Computed values

HSE06 run on HfTi2Al2N5 (space group R-3m, #166) finished: E_form = -1.5 eV per atom
HSE06 run on Sr2LaNbO6 (space group C2/m, #12), lattice parameters set to Ba2LaNbO6 values finished: calculated lowest direct bandgap = 4.685 eV
r²SCAN run on weberite-type Na2NiCrF7, -1% (001) biaxial strain finished: cell parameter a = 7.069 Å, cell length b = 10.10 Å, unit cell dimension c = 7.439 Å, crystallographic density Dx = 3.624 g/cm³, nearest-neighbor distance averaged over all atoms = 1.988 Å, shortest Cr–X distance (X in the first shell) = 1.903 Å; vs lab value: Na2NiCrF7 (Imma): a = 7.183, b = 10.224, c = 7.414 Å (powder, on the paper's own axes)
PET-OMat-S (machine-learned potential) run on YCo2Ga2 (space group I4/mmm) finished: softest optical mode frequency at q = 0 (negative if unstable) = 99.16 cm^-1
optB88-vdW run on CaMgSn2Al (space group I-4m2, #119) finished: volume per atom = 27 Å3/atom
r²SCAN run on Cr2FeGaN (space group P4/mmm, #123) finished: C13 = 64.54 GPa, C33 = 295.2 GPa, C44 = 36.31 GPa, max. atomic spin moment ms = 2.395 Bohr magnetons, Poisson's ratio νH in the Hill approximation = 0.256, longitudinal acoustic velocity (polycrystalline average) = 5.115 km/s
GGA-PBEsol run on TaMoCo4 (space group P-3m1, #164) finished: degree of spin polarisation around EF = -3.17 %, Hill shear modulus = 122.4 GPa, C11 = 470.3 GPa, C12 = 173.3 GPa, C13 = 176.8 GPa, C33 = 478.4 GPa
r²SCAN run on TiRuPt2Si5 (space group P3m1, #156), -0.75% uniaxial strain parallel to [0001] finished: cell parameter a = 4.015 Å, unit cell dimension c = 10.23 Å, crystallographic density Dx = 7.898 g/cm³, nearest-neighbor distance averaged over all atoms = 2.458 Å, shortest Pt–X distance (X in the first shell) = 2.478 Å, longest Pt–neighbour distance in the first coordination sphere = 2.602 Å
r²SCAN run on Mg2TeO5 (space group Cmcm, #63) finished: electron effective mass m* = 0.46 m_0
r2SCAN+rVV10 run on TiNiSi4 (space group F222, #22) finished: electronic density of states near the Fermi level (within about 0.2 eV) = 0.545 states/eV per atom
r2SCAN+D3(BJ) run on C10H5F5Fe (space group P21/m, #11) finished: calculated lowest direct bandgap = 3.256 eV
PET-OMat-S (machine-learned potential) run on PbSi7C2 (space group Imm2, #44) finished: bulk modulus B = 93 GPa